Task: estimate the HSE06 on r2SCAN+rVV10 geometries result for monoclinic P21/c Hf0.5Zr0.5O2 doped with 25% Ti on the cation sites (fully relaxed, single Hf12Zr12Ti8O64 SQS) (remark: not checked against measurements).
Answer: theoretical E_g (counting any defect levels) 4.4 eV

Task: estimate the rev-vdW-DF2 result for the reaction cyclo[CH2CH2CH2CHCH]* → cyclo[CH2CH2CHCHCH]* + H* on Si-terminated Mo3Si(110).
Answer: C-H bond length in the transition state (breaking bond) 1.71 Å, magnitude of the imaginary frequency at the transition state in the rigid-slab approximation 712 cm-1, net QTAIM charge on the adsorbate in the transition state -0.90 e and ZPE correction to the forward barrier -0.17 eV

Task: estimate the HISS result for oxygen interstitial (O_i) in amorphous In-Zn oxide with In:Zn = 1:2 (at a site where it relaxes in charge state 0 to a peroxide ion, with O–Zn bonds of 2.04, 2.05 and 2.11 Å on one O and 2.01 and 2.02 Å on the other) (remark: a learned potential made the glass; not checked against measurements, and a related check on crystals missed; one site in one model).
Answer: (2-/0) level's depth below the conduction band minimum 0.56 eV and (2-/0) level relative to the valence band maximum 2.34 eV

Q: What does PBE0-D3(BJ)//ωB97X-D3(BJ) give for the gas-phase dissociative ionization e⁻ + ZnS → Zn⁺ + S + 2 e⁻ (remark: not checked against measurements)?
A: The thermochemical threshold at 0 K is 10.70 eV.

Task: estimate the transition-state theory on r2SCAN+rVV10 result for the reaction H* + H* → H2(g) (recombinative desorption) at two bonded surface atoms (Si-H and Ge-H) on H-passivated Si(110) (surface cell area 1.25 nm²) (remark: this method missed its lab check on barriers; a higher saddle may lie on the way; other bonds change too; the surface rearranged as it relaxed).
Answer: log₁₀ of the first-order rate constant for barrier crossing at 400 °C, in s⁻¹ -4.0, log₁₀ of the first-order rate constant for barrier crossing at 600 °C, in s⁻¹ 0.0, log₁₀ of the first-order rate constant for barrier crossing at 800 °C, in s⁻¹ 2.6 and log₁₀ of the first-order rate constant for barrier crossing at 1000 °C, in s⁻¹ 4.4

Task: estimate the B3LYP-D4/C-PCM result for the first transition state in the aqueous cleavage of the Si-N bond of Si(OSiH3)2(OH)-NHSiH3 (a cluster model of silicon oxynitride) by HF (3 further explicit waters, etchant at 1 mol/L, associative path; at this point: Si-F forms and H transfer).
Answer: length of the Si–N bond to the leaving group 1.707 Å, imag. freq. (abs. value) 176 cm-1, forming Si–F bond distance 2.169 Å and ∠(incoming group···central atom–leaving group) 82 deg

Q: What does HSE06 (relaxed in HSE06) give for O_i defect in amorphous In-Ga-Zn oxide, cation ratio In:Ga:Zn = 3:1:2 (site with a peroxo group for q = 0, binding Zn (2.16 Å) and two In (2.21, 2.40 Å) through one O, and two In (2.12, 2.25 Å) through the other) (remark: a learned potential made the glass; not checked against measurements, and a related check on crystals missed; one site in one model; includes a lasting rearrangement of the glass)?
A: The (-/0) level's depth below the conduction band minimum is 0.55 eV, the (2-/-) level's depth below the conduction band minimum is 1.25 eV, the (2-/0) level relative to the valence band maximum is 1.29 eV, the (-/0) level relative to the valence band maximum is 1.64 eV and the (2-/-) level relative to the valence band maximum is 0.94 eV.

Task: estimate the rev-vdW-DF2 result for scission of surface-bound CC(O)O into surface-bound CO2 and a carbon adatom on Rh(211) (remark: this method missed its lab check).
Answer: activation barrier relative to the adsorbed reactant 0.88 eV

Task: estimate the r2SCAN+rVV10 result for a freestanding HfO2 membrane with (001) faces and 8 cation layers, derived from the tetragonal P42/nmc polymorph (indices for (a, b, c) = (3.6, 3.6, 5.2) Å, 2 H2O(ads) per 25 Å² on each side) (remark: not checked against measurements; it may have no barrier to the lower form; sensitive to the arrangement of H; only metastable).
Answer: abs. face-to-face vacuum-level offset 0.00 eV and ionisation energy change ΔIE from the bare film (bulk band-edge reference, two-face average) -1.59 eV

Task: estimate the PBEsol result for LaPt (space group Cmcm).
Answer: cell length a 3.9418 Å, b-axis lattice constant 10.9898 Å and lattice parameter c 4.4966 Å
Experiment gives it a = 3.974, b = 11.037, c = 4.558 Å (on the paper's own axes).

Task: estimate the ωB97M-V/SMD//B3LYP-D4 with no outer waters result for the uncharged aqueous species [WO2(OH)2(H2O)2] (distorted octahedral, S = 0).
Answer: WBI(W–O_oxo) 1.66, tungsten–hydroxo Wiberg bond order (WBO) 0.75 and Wiberg index of the tungsten–water bond 0.20

Task: estimate the transition-state theory on optB88-vdW//r2SCAN+rVV10 result for the reaction Hf(NEtMe)4 → C12H31HfN4* + H* (by C-H scission; Hf(NEtMe)4 = tetrakis(ethylmethylamido)hafnium) at a full inhibitor layer of (dimethylamino)trimethylsilane (bound by SiMe3(NMe2) → SiC5H14N* + ½ H2; 2.0 per nm²), less one molecule per cell, on W(110) (clean surface) (1.48 nm² surface unit cell, gas-phase pressure of 10 Pa) (remark: not checked against measurements; with estimated vibrations).
Answer: lg(r_net / s⁻¹) per site, competing pathways excluded, T = 150 °C 4.1, lg(r_net / s⁻¹) per site, competing pathways excluded, T = 250 °C 4.1 and lg(r_net / s⁻¹) per site, competing pathways excluded, T = 350 °C 4.0

Q: What does RPBE//rev-vdW-DF2 give for the CHNH_ads → HCN_ads + H_ads step on the Ru/Si-terminated surface of CsCl-type RuSi(110) (remark: not checked against measurements)?
A: The reaction energy relative to isolated adsorbed species, without coadsorbate interactions is 0.48 eV.

Task: estimate the PBEsol result for germanium atoms randomly occupying silicon lattice sites in CoSi2 (space group Fm-3m, no. 225) (18% of Si sites, equivalent to 12.1 per 100 total lattice sites).
Answer: rms displacement u_rms of atoms from their lattice sites 0.04 Å and largest principal strain against the perfect crystal at equal volume (in any cell, uncertain by up to 2 points) 0.4 %

Task: estimate the B3LYP-D4/C-PCM result for the cleavage of the Si–O bond by H3PO4 in water for the Si(OH)F2-OSiH3 cluster model of SiO2 (explicit solvation by 3 further H2O, 1 mol dm⁻³ etchant, by an associative mechanism) (remark: this method missed its lab check).
Answer: Gibbs free energy increase at 25 °C between the two points that define the ωB97M-V barrier 46.9 kJ/mol

Task: estimate the r²SCAN result for InGaZnO4 (R3m) with [Ta_In] = 7.7×10²⁰ cm⁻³ (6.25% of all In sites) (crystalline, Ga and Zn in distinct layers, ordered neutral dopants, lattice constants fixed at pristine r2SCAN values, SOC neglected) (remark: not checked against measurements).
Answer: mean energy of the second-lowest Ta d level in the conduction band (above the valence band edge) 3.60 eV, bottom of the second-lowest Ta d level in the conduction band (above the valence band edge) 3.47 eV, top of the second-lowest Ta d level in the conduction band (above the valence band edge) 3.83 eV, filling of the second-lowest Ta d level in the conduction band 0.0 % and share on Ta of the second-lowest Ta d level in the conduction band 57 %